formula; symmetry; system; method; result; measured
Cu2SiTe2S; Imm2; -; r²SCAN+rVV10; bulk modulus 69 GPa; -
AlGeO3; P-31m; -; r²SCAN+rVV10; bulk modulus 149 GPa; -
Ag2InGaTe4; I-4; -; G₀W₀@r²SCAN, before the exciton; calculated band gap by G0W0, before the exciton 1.12 eV; -
Sr2PtCu; P2_1/m; v_Cu^{×}, Cu-rich chemical potentials; DFT-r2SCAN; formation energy 0.25 eV; -
BaTi4O6; P4/mmm; -; r²SCAN+U; "largest atomic moment 0.67 μB; magnetisation 0.00 T; lead of parallel spins over the best other order -31 meV per magnetic atom"; -
Cs2Pb2Se3; C2/c; -; G₀W₀@r²SCAN (with r²SCAN's spin-orbit coupling added); "calculated least direct gap by G0W0 with spin-orbit coupling 1.81 eV; calculated excess of the least direct gap over the band gap by G0W0 with spin-orbit coupling 0.11 eV"; -
Ni2MnGa; I4/mmm; -; DFT-r2SCAN; "largest atomic moment 3.62 μB; magnetisation 1.15 T; size of the spin polarisation at Fermi level 2 %; lead of parallel spins over the best other order 59 meV per magnetic atom"; "Ni2MnGa (Heusler, Fm-3m): saturation magnetisation 0.603 T (290 K); Ni2MnGa (L2_1, Fm-3m): ordered moment 2.74 μB (for Mn, extrapolated to 0 K, polarised neutron scattering)"
hexagonal antiperovskite Ba3SbN; -; -; r²SCAN+rVV10; "shear modulus 16 GPa; Young's modulus 42 GPa"; -
HfNb5C4; C2/m; I_i; DFT-r2SCAN; "binding energy of one added I atom -6.27 eV; volume that one added I atom takes up 24.7 Å³; change of the cell's net moment with one I atom added 0.00 μB"; -
ordered MnCoGe0.25Si0.75; Pm; -; DFT-r2SCAN; "elongation of the equilibrium shape 1.106; flatness of the equilibrium shape 1.07; mean surface energy of the equilibrium shape 1.92 J/m²; formation energy of a 5 nm particle -0.214 eV per atom; sphericity of the equilibrium shape 0.95"; -
SrWO4; P21/c; -; DFT-r2SCAN; bulk modulus 67 GPa; SrWO4 (scheelite, I41/a): bulk modulus 63 GPa (powder, ADXRD in diamond-anvil cell)
ordered Sr0.75Ca0.25HfO3; P4/mmm; -; DFT-HSE06; "density 7.22 g/cm³; energy above competing phases 73 meV/atom"; -